First-principles data

Mg2CdZn2Se5 (P1) by HSE06 hybrid DFT => calculated maximum gap around the Fermi energy 2.235 eV, calculated energy gap between occupied and unoccupied states 2.235 eV
hexagonal diamond Si, F on a lattice site, 1 in 36 by HSE06 hybrid DFT => calculated maximum gap around the Fermi energy 0.288 eV, calculated energy gap between occupied and unoccupied states 0.000 eV [expt.: undoped Si (4-layer polytype, P63/mmc): band gap 1.2 eV (optical transmission)]